DFT results

GePb2 (I-4m2) by LDA (remark: without LO-TO splitting) -> top zone-centre optical mode 189 cm-1
pyrophanite (manganese titanate) (R-3), -4.5% biaxial strain in the (0001) plane, other dimensions held by GGA-PBE -> maximum local spin moment 3.603 Bohr magnetons [measured: unstrained MnTiO3 (R-3): ordered moment 4.529 μB (for Mn, 5 K, neutron powder diffraction)]